Mg6MnO8 in Fm-3m was studied in r2SCAN+U, where its calculated minimum direct band gap equals 3.48 eV.

Al4Nb3O14 in P3, No. 143 was studied in hybrid DFT (HSE06), where its calculated minimum direct band gap equals 1.39 eV.

Within hybrid DFT (HSE06), Rb31Ga(BF4)2Br24Cl6 in R3m, No. 160 is found to have a calculated minimum direct band gap of 4.98 eV.

CaYbS2 in R-3m was studied in hybrid DFT (HSE06), where its calculated minimum direct band gap equals 1.29 eV.

Within hybrid DFT (HSE06), NaAgAl2(CO3)2(OH)4 in C2/m, No. 12 is found to have a calculated minimum direct band gap of 5.30 eV and a calculated fundamental gap including spin–orbit effects of 5.08 eV.

hexagonal lanthanum oxysulfide was studied in hybrid DFT (HSE06), where its calculated minimum direct band gap equals 4.42 eV and its calculated fundamental gap including spin–orbit effects equals 4.05 eV.

Na3In2P3 in Cmc21, No. 36 was studied in hybrid DFT (HSE06), where its calculated minimum direct band gap equals 1.39 eV and its calculated fundamental gap including spin–orbit effects equals 1.39 eV. When it is measured, the band gap is 1.27 eV (powder, UV-Vis reflectance).

AgVOF4 in P21/c, No. 14 was studied in hybrid DFT (HSE06), where its calculated minimum direct band gap equals 3.29 eV.

Na4Sn2Ge3O12 in R-3c was studied in hybrid DFT (HSE06), where its calculated minimum direct band gap equals 4.32 eV and its calculated fundamental gap including spin–orbit effects equals 4.33 eV.

Within hybrid DFT (HSE06), ordered In0.5Al0.5Sb in P-4m2, No. 115 is found to have a calculated minimum direct band gap of 1.27 eV.

LiZn2InTe4 in I-4, No. 82 was studied in hybrid DFT (HSE06), where its calculated minimum direct band gap equals 1.85 eV, its crystal density equals 5.14 g cm⁻³ and its formation energy with respect to competing phases equals 7 meV per atom.

Within hybrid DFT (HSE06), neodymium tantalate in Pbca, No. 61 (remark: 4f levels left out) is found to have a calculated minimum direct band gap of 6.14 eV.